formula, space group, system, method, remark, result, experimental value
tetragonal lithium copper manganese telluride LiCuMn5Te8, "P-42m, tetragonal", -, DFT (r2SCAN), -, maximum local moment m_max 4.21 μ_B; magnetisation μ_0M 0.54 T; absolute value of the spin polarization at E_F 100 %; magnetic energy difference ΔE = E_other − E_FM (lowest-energy other order) 28 meV per magnetic atom, -
ilmenite-type ZnSiO3, "R-3, rhombohedral", -, DFT (r2SCAN), -, crystallographic density D_x 5.24 g/cc; energy above the convex hull of competing phases 115 meV/atom; cohesive energy of the solid 5.31 eV per atom, "density 5.253 g/cm³ (ilmenite, X-ray density, powder X-ray diffraction)"
hexagonal chromium cobalt beryllium boride Cr3CoBe3B2, "P-62m, hexagonal", -, DFT (PBEsol), -, incompressibility 241 GPa, -
orthorhombic calcium copper oxide CaCuO2, "Cmcm, orthorhombic", -, r2SCAN+U+rVV10, -, incompressibility 120 GPa, CaCuO2 (P4/mmm): bulk modulus 96 GPa
rhombohedral lead titanium oxide PbTiO3, "R3m, rhombohedral", -, r2SCANh, -, ε_∞ 6.21; min ω_opt(Γ) 57 1/cm; highest zone-centre vibrational frequency including the LO shift 727 1/cm, PbTiO3 (P4mm): electronic permittivity 7 (300 K)
rhombohedral barium hafnium zirconium oxide Ba8Hf3Zr5O24, "R-3m, rhombohedral", -, HSEsol, -, heat of formation -3.53 eV per atom, -
tetragonal Ag2HgSiTe4, "I-42m, tetragonal", -, hybrid DFT (HSE06), -, computed direct gap E_g^dir 0.68 eV, -
tetragonal Cd-In compound CdIn, "P4/nmm, tetragonal", -, r2SCAN+rVV10, -, heat of formation 0.02 eV per atom, -
tetragonal La2Pd11Ga3Th4O10, "I4/mmm, tetragonal", -, DFT (r2SCAN), -, volume per atom 15.7 Å3/atom, -
orthorhombic calcium copper platinum oxide CaCuPt2O6, "Cmmm, orthorhombic", "temperature: 300, mass of: Ca, mass: 137.3", "Boltzmann equation in r2SCAN+U, with Ca's mass set to 137.3", without scattering by spins, "average lattice thermal conductivity at 300 K (BTE, r2SCAN+U) with the atomic mass of one element changed 34.96 W/m·K; largest principal value of the r2SCAN+U BTE lattice thermal conductivity tensor at 300 K after mass substitution on one element 52.24 W/m·K; lowest directional κ_L at 300 K (r2SCAN+U, phonon BTE, one element's mass altered) 25.46 W/m·K; ratio of highest to lowest directional lattice thermal conductivity at 300 K from the Boltzmann transport equation with r2SCAN+U and a modified atomic mass for one element 2.05; directionally averaged lattice thermal conductivity of the isotopically pure crystal at 300 K from the Boltzmann transport equation using r²SCAN+U, with an altered atomic mass for one element 36.22 W/m·K; κ_L along a at 300 K (r2SCAN+U BTE, one element's mass changed) 27.18 W/m·K", -
orthorhombic copper gallium aluminum selenide Cu2GaAlSe4, "P222_1, orthorhombic", -, DFT (r2SCAN), -, incompressibility 71 GPa, -
rhombohedral Ba4Zr2SnTeO12, "R3, rhombohedral", -, hybrid DFT (HSE06), -, computed E_g (with SOC) 3.20 eV, -
rhombohedral cobalt platinum oxide CoPtO3, "R-3, rhombohedral", -, r2SCAN+U, -, maximum local moment m_max 2.55 μ_B; magnetisation μ_0M 0.00 T; magnetic energy difference ΔE = E_other − E_FM (lowest-energy other order) -5 meV per magnetic atom, -
tetragonal Ti2N2BrF, "P4mm, tetragonal", -, r2SCAN+rVV10, -, crystallographic density D_x 3.49 g/cc; cohesive energy of the solid 5.66 eV per atom, -
monoclinic erbium chloride ErCl3, "C2/m, monoclinic", -, r2SCAN+rVV10, -, incompressibility 14 GPa, -
Mg3Si(BO3)2(CO3)2, R-3, -, BSE on r2SCAN, -, X-ray linear dichroism (XLD) at the boron K edge 29.30 Mb, -